First-principles data

rev-vdW-DF2 gives titanium trichloride in Pm-3m, no. 221 a formation energy of -1.61 eV/atom. Experimentally, TiCl3 (R-3) has a formation enthalpy of -711.3 kJ/mol (powder, 298.15 K, heats of solution in aqueous hydrofluoric acid).